- orthorhombic O4S3Y4 [#38]: hybrid DFT (HSE06) average volume per atom 17 A^3/atom
- MgAg5Al2 [I4/mmm]: DFT (r2SCAN) average volume per atom 17 A^3/atom
- monoclinic In3S6Y [#11]: r2SCAN+rVV10 average volume per atom 21 A^3/atom
- orthorhombic NaO4Ru2 [#62]: DFT (r2SCAN) average volume per atom 11 A^3/atom
- orthorhombic Al6Ni5 [#71]: DFT (r2SCAN) average volume per atom 13 A^3/atom
- hexagonal AlHfTi [#194]: DFT (PBEsol) average volume per atom 18 A^3/atom
- rhombohedral HgIn [#166], NM calculation: r2SCAN+rVV10 average volume per atom 25 A^3/atom; vs lab value: HgIn (R-3m): volume = 24.34 Å³/atom (diffraction)
- tetragonal CuLaOS [#129]: DFT (r2SCAN) average volume per atom 17 A^3/atom; vs lab value: volume = 17.00 Å³/atom (diffraction)
- Li2Ga2SiS6 [Fdd2]: r2SCAN+rVV10 average volume per atom 21 A^3/atom
- orthorhombic Cd3O4Zn [#65]: DFT (r2SCAN) average volume per atom 12 A^3/atom
- TiSnS2 [R-3m]: DFT (r2SCAN) average volume per atom 21 A^3/atom
- cubic AuInZr [#216]: DFT (r2SCAN) average volume per atom 23 A^3/atom
- tetragonal Cr2O5Si [#141]: DFT (r2SCAN) average volume per atom 11 A^3/atom
- Th2AsTe [R-3m]: r2SCAN+rVV10 average volume per atom 29 A^3/atom
- tetragonal Fe4GeNi15 [#123]: DFT (r2SCAN) average volume per atom 11 A^3/atom
- triclinic CaGeO5Sn [#2]: DFT (r2SCAN) average volume per atom 13 A^3/atom
- hexagonal Al3Cu2Tb [#191]: DFT (r2SCAN) average volume per atom 16 A^3/atom
- monoclinic AsGe2Mg2P3 [#5]: r2SCAN+rVV10 average volume per atom 22 A^3/atom
- monoclinic LaMoO4 [#14]: hybrid DFT (HSE06) average volume per atom 13 A^3/atom
- tetragonal IPZn2 [#122]: DFT (r2SCAN) average volume per atom 26 A^3/atom
- Cs6Ni5F16 [Cmce]: DFT (r2SCAN) average volume per atom 18 A^3/atom
- orthorhombic Ba2O4Si: DFT (r2SCAN) average volume per atom 16 A^3/atom; vs lab value: volume = 15.84 Å³/atom (diffraction)
- monoclinic LaMo5O8 [#14]: DFT (r2SCAN) average volume per atom 12 A^3/atom
- Sc3GeN2 [P21/m], no spin: DFT (r2SCAN) average volume per atom 15 A^3/atom
- orthorhombic BaF4Ni [#36]: r2SCAN+U average volume per atom 15 A^3/atom; vs lab value: volume = 14.59 Å³/atom (296 K, diffraction)
- orthorhombic B6Ni3Sc2 [#65]: DFT (r2SCAN) average volume per atom 10 A^3/atom
- monoclinic K2S6Sb3 [#12]: r2SCAN+rVV10 average volume per atom 27 A^3/atom
- cubic Br7Hg6Sb5 [#205]: r2SCAN+rVV10 average volume per atom 31 A^3/atom; vs lab value: volume = 30.36 Å³/atom (diffraction)
- tetragonal O10Sn3Sr4 [#139]: r2SCAN+rVV10 average volume per atom 14 A^3/atom
- rhombohedral AlTa8 [#148]: r2SCAN+D4 average volume per atom 18 A^3/atom
- orthorhombic C2SSc4 [#63]: DFT (r2SCAN) average volume per atom 16 A^3/atom
- tetragonal BeBiHf [#129]: r2SCAN+rVV10 average volume per atom 20 A^3/atom